DFT results

BaCeSn2S6 (space group Pmc21) by r2SCAN meta-GGA => average volume per atom 24.6 Å3/atom; vs measured: volume 23.97 Å³/atom (153 K, diffraction)